DFT results

Crystal, Symmetry, System, observed, Method, Result
In2AlSb3, "Cmcm, No. 63", -, -, PBEsol, density 6.759 g/cm³; mean distance to the nearest neighbour 2.909 Å; lattice constant a 5.868 Å; lattice constant b 18.94 Å; lattice constant c 5.498 Å
Re3Se2Te4, "P-6m2, No. 187", -, -, r2SCAN+rVV10, density 9.022 g/cm³; mean distance to the nearest neighbour 2.639 Å; lattice constant a 3.553 Å; lattice constant c 20.66 Å; mean distance from the Re site to its 6 nearest neighbours 2.639 Å
MnGeF6, "P-1, No. 2", -, -, PBEsol, density 3.777 g/cm³; mean distance to the nearest neighbour 1.851 Å; lattice constant a 5.212 Å; lattice constant b 5.214 Å; lattice constant c 5.423 Å; mean distance from the Ge site to its 6 nearest neighbours 1.817 Å
C4H12AuN2O6, "C2/c, No. 15", -, -, rVV10, density 2.915 g/cm³; mean distance to the nearest neighbour 1.144 Å; lattice constant a 14.54 Å; lattice constant b 5.604 Å; lattice constant c 11.78 Å; β of the conventional cell 115.2 °
Au5YS4, "P-1, No. 2", -, -, PBEsol, density 9.379 g/cm³; mean distance to the nearest neighbour 2.354 Å; lattice constant a 4.276 Å; lattice constant b 6.867 Å; lattice constant c 7.471 Å; mean distance from the Y site to its 6 nearest neighbours 2.769 Å
Y3SbO6, "R-3, No. 148", -, -, r2SCAN, density 5.300 g/cm³; mean distance to the nearest neighbour 2.247 Å; lattice constant a 9.630 Å; lattice constant c 11.34 Å; mean distance from the Sb site to its 6 nearest neighbours 2.289 Å
W8Zn, "I4/mmm, No. 139", -, -, PBEsol, density 18.25 g/cm³; mean distance to the nearest neighbour 2.702 Å; lattice constant a 9.438 Å; lattice constant c 3.137 Å; mean distance from the W site to its 14 nearest neighbours 2.902 Å
vacancy-ordered double perovskite Rb2PdBr6, "Fm-3m, No. 225", -, a = 10.25 Å (K2PtCl6 type), rev-vdW-DF2, density 4.540 g/cm³; mean distance to the nearest neighbour 2.757 Å; lattice constant a 10.35 Å; mean distance from the Rb site to its 6 nearest neighbours 3.659 Å
SiSe2, "Pa-3, No. 205", -, SiSe2 (Ibam): density 3.65 g/cm³, r2SCAN+D3(BJ), density 5.388 g/cm³; mean distance to the nearest neighbour 2.504 Å; shortest distance from Si to another atom 2.504 Å
Sr2SiPtO6, "I4/m, No. 87", -, -, HSE06, density 7.455 g/cm³; mean distance to the nearest neighbour 1.971 Å; lattice constant a 5.318 Å; lattice constant c 7.787 Å; mean distance from the Si site to its 6 nearest neighbours 1.811 Å
C7H4BrNS, "P21, No. 4", -, -, HSE06+D3, density 1.930 g/cm³; mean distance to the nearest neighbour 1.255 Å; lattice constant a 4.032 Å; lattice constant b 9.716 Å; lattice constant c 9.486 Å; β of the conventional cell 97.51 °
TiPtSe4, "P-3m1, No. 164", -, -, r2SCAN+D3(BJ), density 7.104 g/cm³; mean distance to the nearest neighbour 2.533 Å; lattice constant a 3.644 Å; lattice constant c 22.71 Å; mean distance from the Se site to its 3 nearest neighbours 2.533 Å
Fe7Co, "Pmmm, No. 47", -, -, r2SCAN, density 8.046 g/cm³; mean distance to the nearest neighbour 2.456 Å; lattice constant a 2.849 Å; lattice constant b 4.034 Å; lattice constant c 8.078 Å; mean distance from the Co site to its 8 nearest neighbours 2.456 Å
Na2HgMnCl6, "R3, No. 146", ↑↓↑↓ spin stacking of (0001) planes, -, r2SCAN, density 3.577 g/cm³; mean distance to the nearest neighbour 2.584 Å
Hf2IrPdSi2, "Pmc21, No. 26", -, -, r2SCAN, density 12.44 g/cm³; mean distance to the nearest neighbour 2.546 Å
MoRu4Al3, "Cmmm, No. 65", Cmmm atomic arrangement with 33% mixed pairs, -, r2SCAN, density 8.821 g/cm³; mean distance to the nearest neighbour 2.600 Å
CoPdTi2, "Pm, No. 6", -, -, PBEsol, density 7.678 g/cm³; mean distance to the nearest neighbour 2.475 Å; lattice constant a 2.842 Å; lattice constant b 4.199 Å; lattice constant c 4.804 Å; β of the conventional cell 99.91 °
InGa5P2Bi4, P3m1, -, -, r2SCAN, density 6.544 g/cm³; mean distance to the nearest neighbour 2.588 Å; lattice constant a 4.308 Å; lattice constant c 21.49 Å; mean distance from the Bi site to its 4 nearest neighbours 2.739 Å
CoCu2In3, "P-3m1, No. 164", -, -, PBEsol, density 9.375 g/cm³; mean distance to the nearest neighbour 2.688 Å; lattice constant a 4.441 Å; lattice constant c 5.503 Å; mean distance from the Cu site to its 14 nearest neighbours 2.922 Å
B-V2O5, C2/c, -, "a = 11.972, b = 4.702, c = 5.325 Å (powder, X-ray diffraction, on the paper's own axes); V2O5 (Pmmn): density 3.357 g/cm³", r2SCAN, density 4.236 g/cm³; mean distance to the nearest neighbour 1.701 Å; lattice constant a 11.88 Å; lattice constant b 4.649 Å; lattice constant c 5.319 Å; β of the conventional cell 103.8 °
InMnGaBr6, P312, -, -, PBEsol, density 4.339 g/cm³; mean distance to the nearest neighbour 2.632 Å; lattice constant a 6.699 Å; lattice constant c 7.079 Å; mean distance from the Br site to its 2 nearest neighbours 2.593 Å
InZrN2, "Fd-3m, No. 227", -, -, r2SCAN, density 7.761 g/cm³; mean distance to the nearest neighbour 2.319 Å; lattice constant a 9.288 Å
TaNbW6, Cmmm, -, -, r2SCAN, density 17.48 g/cm³; mean distance to the nearest neighbour 2.768 Å; lattice constant a 6.395 Å; lattice constant b 19.18 Å; lattice constant c 6.399 Å
In3Al4P4Bi3, "R3m, No. 160", -, -, r2SCAN, density 5.197 g/cm³; mean distance to the nearest neighbour 2.551 Å; lattice constant a 3.810 Å; lattice constant c 91.73 Å; mean distance from the Bi site to its 4 nearest neighbours 3.280 Å
Hf3PtSe8, P1, P1 order, -, rev-vdW-DF2, density 7.825 g/cm³; mean distance to the nearest neighbour 2.604 Å; lattice constant a 7.201 Å; lattice constant b 7.356 Å; lattice constant c 11.51 Å
Sr2AgBi, P4/mmm, P4/mmm order with 67% unlike pairs, -, r2SCAN, density 6.284 g/cm³; mean distance to the nearest neighbour 3.485 Å
SrCaPtCuAl4, "C2, No. 5", C2-type ordering, -, r2SCAN, density 4.922 g/cm³; mean distance to the nearest neighbour 2.636 Å; lattice constant a 12.50 Å; lattice constant b 11.06 Å; lattice constant c 8.343 Å; β of the conventional cell 119.8 °
AuS2Cl, "C2221, No. 20", -, -, HSE06+D3, density 4.877 g/cm³; mean distance to the nearest neighbour 2.156 Å; lattice constant a 8.215 Å; lattice constant b 10.95 Å; lattice constant c 4.489 Å; mean distance from the Cl site to its 2 nearest neighbours 2.467 Å
ReRu2Sb, "I4/mmm, No. 139", -, -, PBEsol, density 13.85 g/cm³; mean distance to the nearest neighbour 2.731 Å; mean distance from the Re site to its 8 nearest neighbours 2.731 Å
cubic GeTe, "Fm-3m, No. 225", -, "density 6.14 g/cm³ (halite), a = 6.01 Å (β, rock-salt, high-temperature phase, stable above 630-700 K)", r2SCAN, density 6.227 g/cm³; mean distance to the nearest neighbour 2.989 Å; lattice constant a 5.978 Å; mean distance from the Te site to its 6 nearest neighbours 2.989 Å
Sc2BiSe, "R3m, No. 160", -, -, r2SCAN, density 6.588 g/cm³; mean distance to the nearest neighbour 2.819 Å; lattice constant a 3.967 Å; lattice constant c 20.96 Å; mean distance from the Bi site to its 6 nearest neighbours 2.992 Å
CdHg3BeTe5, "R3m, No. 160", -, -, r2SCAN, density 6.868 g/cm³; mean distance to the nearest neighbour 2.723 Å; lattice constant a 4.522 Å; lattice constant c 55.76 Å; mean distance from the Be site to its 4 nearest neighbours 2.624 Å